Simulation summary

Crystal & Symmetry & Case & Method & Volume per atom [Å^3/atom] & expt. \\
\hline
Cu2NiSn & Amm2 & +1% biaxial strain in the (001) plane & DFT-PBEsol & 13.4 & unstrained Cu2NiSn (Fm-3m): volume 13.26 Å³/atom (diffraction) \\